First-principles data

- GeNbVTe4 [P21]: r2SCAN+rVV10 ΔE_f -0.44 eV per atom
- SrCaMgGeSiO7 [No. 4]: r2SCAN+rVV10 ΔE_f -2.96 eV per atom
- NaFe10Co12Bi2 [Pmmm]: r²SCAN ΔE_f -0.17 eV per atom
- BaH2 [Fm-3m]: r²SCAN ΔE_f -0.60 eV per atom; vs measured: BaH2 (Pnma): formation enthalpy -178.7 kJ/mol (298 K, standard enthalpy quoted from the National Bureau of Standards tables)